DFT results

r2SCAN gives Ta3HfO8 (space group #115) (in the HfZr3O8 lattice) (remark: doubtful) an electronic DOS in a window of about ±0.4 eV centered on the Fermi energy of 0.749 states/eV per atom.
HSE06@PBE gives GeSi11 (space group #5) a calculated band gap of 1.13 eV.
Experiment gives HfSrO3 (Pnma) a band gap of 6.1 eV (film, spectroscopic ellipsometry). GW (G₀W₀@LDA) gives cubic HfSrO3 a calculated lowest direct bandgap of 6.089 eV.
PBEsol gives In2YN3 (space group #15) (biaxial ε∥ = -1.5%, (001) plane) (remark: doubtful) a hole eff. mass (directional harmonic avg.) of 0.614 m₀.
r2SCAN gives HfZrSiTa (space group #6) a mean Ta-site bond distance (CN = 9) of 3.044 Å.
PBEsol+U predicts that Ti2SrBaO6 (space group #160) ((0001) biaxial strain, ε∥ = +2%, ε⊥ = 0) has a hole eff. mass (directional harmonic avg.) of 1.271 m₀.
In experiments on VInO4 (Cmcm), the volume is 13.53 Å³/atom (diffraction). PBE predicts that VInO4 (space group #119) has a V/N of 13.1 A^3/atom.
r2SCAN gives MoWP2Cl2 (space group #187) an electronic DOS in a window of about ±0.2 eV centered on the Fermi energy of 0.665 states/eV per atom.